DFT results

According to HSE06, NiMgO<sub>2</sub> (P4/mmm, no. 123) has a cell volume per atom of 9.1 Å³ per atom.
According to r2SCAN, the (010) surface of CuHgSiPS2 (C2/m) has a surface energy per unit area of 0.19 J/m².
According to learned potential, on a structure that it relaxed and DFT didn't, the HfMgO<sub>3</sub>(0001) surface (R-3, no. 148) has a F adsorption energy from a machine-learned potential (geometry optimized with that potential, not DFT) of 2.17 eV.
At the HSE06 level, TaAlO<sub>4</sub> (P3<sub>1</sub>21, no. 152) shows a theoretical minimum direct band gap of 6.58 eV.
According to r2SCAN, the ZnBe<sub>2</sub>Na<sub>3</sub>P<sub>3</sub>(302) surface (Cmcm, no. 63) has a surface energy per unit area of 0.79 J/m².
At the r2SCAN level, a neutral missing Cu atom in VCuS<sub>3</sub> (Pmn2<sub>1</sub>, no. 31) shows a vacancy-induced change in total magnetic moment of 0.00 μB.
According to r2SCAN, WTi<sub>4</sub>Si<sub>5</sub>As<sub>5</sub> (P4/n, no. 85) has a volumetric mass density of 6.35 g/cc, an energy above the convex hull of competing phases of 58 meV per atom, a cohesive energy E<sub>c</sub> of 4.88 eV/atom and a DOS at the Fermi level of 0.28 per eV per atom.
According to r2SCAN, ZnNiLi<sub>2</sub>Sb<sub>2</sub> (F-43m, no. 216) has a cell volume per atom of 18.4 Å³ per atom.
According to r2SCAN, Pd<sub>2</sub>Zr<sub>2</sub>Li (I4/mmm, no. 139) has a volumetric mass density of 7.62 g/cc, an energy above the convex hull of competing phases of 2 meV per atom, a cohesive energy E<sub>c</sub> of 4.78 eV/atom and a DOS at the Fermi level of 0.31 per eV per atom.
According to r2SCAN, CoBiO<sub>3</sub> (R3c, no. 161) has a bulk modulus of 140 GPa.
At the r²SCAN+rVV10 level, PaOI<sub>3</sub> (Pnma, no. 62) shows a volumetric mass density of 6.00 g/cc, an energy above the convex hull of competing phases of -28 meV per atom and a cohesive energy E<sub>c</sub> of 4.71 eV/atom.
At the r2SCAN level, cuprite Cu<sub>2</sub>O shows a shear modulus G of 8 GPa and a Young's modulus (Y) of 22 GPa. Experimentally, it has a shear modulus of 10.35 GPa (cuprite) and a Young's modulus of 30.12 GPa (cuprite).
At the r²SCAN, with faces that a learned potential relaxed and DFT didn't level, TiZn<sub>2</sub>Sr<sub>4</sub>BaN<sub>6</sub> (P4/nmm, no. 129) shows a nanoparticle formation energy ΔE<sub>f</sub> at a size of 5 nm, using slab models relaxed only with a machine-learned interatomic potential of -0.826 eV/atom.
At the r²SCAN+U level, FeLiGeO<sub>4</sub> (Pnma, no. 62) shows a theoretical band-gap energy of 2.86 eV.
At the r2SCAN level, LaPb7 (P4/mmm) shows a cell volume per atom of 30.8 Å³ per atom.
According to r2SCAN, CaO<sub>2</sub> (Pa-3, no. 205) has a volumetric mass density of 3.02 g/cc, an energy above the convex hull of competing phases of 67 meV per atom and a cohesive energy E<sub>c</sub> of 4.68 eV/atom. Measurements on CaO2 (I4/mmm) find a density of 3.23 g/cm³.
At the r2SCAN level, the Hg<sub>7</sub>ZrMg<sub>8</sub>(114) surface (Pmm2, no. 25) (remark: on the second side of (114), with the saddle 0.12 eV below the gas) shows an activation barrier E<sub>a</sub> for dissociative adsorption of H<sub>2</sub>(g) calculated with the r2SCAN functional of 0 eV.
According to r²SCAN+rVV10, triclinic Cs4ZnSe3(01-1) surface (P-1, triclinic) has a surface energy per unit area of 0.22 J/m².
At the r²SCAN, with faces that a learned potential relaxed and DFT didn't level, Ta<sub>4</sub>Li<sub>4</sub>O<sub>9</sub> (P-31m, no. 162) shows a nanoparticle formation energy ΔE<sub>f</sub> at a size of 5 nm, using slab models relaxed only with a machine-learned interatomic potential of -2.557 eV/atom.
According to HSE06, Ta<sub>4</sub>InS<sub>8</sub> (R3m, no. 160) has a theoretical minimum direct band gap of 0.81 eV.
According to PBEsol, the Ni<sub>2</sub>La<sub>2</sub>S(01-18) surface (R-3m, no. 166) (no spin) has a workfunction of 3.19 eV.
According to band alignment (HSE06, as a correction to r²SCAN+rVV10), the 2H-NbLiS<sub>2</sub>(11-20) surface (against: TiO2) has a HSE06 conduction band offset relative to rutile TiO<sub>2</sub> of 1.92 eV, a hole barrier height from rutile TiO<sub>2</sub> (HSE06) of -4.16 eV and a lower of the electron and hole barriers from rutile TiO<sub>2</sub> at the HSE06 level of -4.16 eV.
At the r²SCAN+rVV10 level, MoAg<sub>2</sub>O<sub>4</sub> (Cmcm, no. 63) shows a theoretical band-gap energy of 2.26 eV. As measured, MoAg2O4 (Fd-3m) has an optical gap of 3.38 eV (the highest of five samples, the lowest being 3.30 eV, at an unstated temperature, by diffuse reflectance, on a powder).
At the PBEsol level, Pt<sub>3</sub>Mo (C2/m, no. 12) shows an E<sub>form</sub> of -0.33 eV/atom.
According to r2SCAN, Ba2Nb7O8Se2 (I4/mmm) has a net magnetization of 0.00 μB/atom.
At the r²SCAN+rVV10 level, Sc<sub>4</sub>Se<sub>3</sub>S<sub>3</sub> (P2<sub>1</sub>/m, no. 11) shows a volumetric mass density of 3.76 g/cc, an energy above the convex hull of competing phases of 73 meV per atom and a cohesive energy E<sub>c</sub> of 5.44 eV/atom.
At the r2SCAN level, MoSc<sub>23</sub>Se<sub>24</sub>S<sub>24</sub> (P1, no. 1) shows an E<sub>form</sub> of -1.64 eV/atom.
According to r²SCAN+U, MnCdTeO<sub>6</sub> (P312, no. 149) has a volumetric mass density of 6.05 g/cc and an energy above the convex hull of competing phases of -58 meV per atom.
According to HSE06, Rb2CuAsSe4 (I-4) has a theoretical band-gap energy of 1.74 eV.
According to r2SCAN, AgCu<sub>3</sub>Sc<sub>4</sub> (Im-3m, no. 229) has a shear modulus G of 41 GPa and a Young's modulus (Y) of 108 GPa.
At the B3LYP level, Sn<sub>16</sub>Ca<sub>15</sub>TeO<sub>48</sub> (P1, no. 1) shows a theoretical band-gap energy (incl. SOC) of 2.63 eV, a volumetric mass density of 5.09 g/cc and an energy above the convex hull of competing phases of 42 meV per atom.
According to r2SCAN, AlSc<sub>3</sub>O<sub>6</sub> (Ia-3, no. 206) has a bulk modulus of 190 GPa.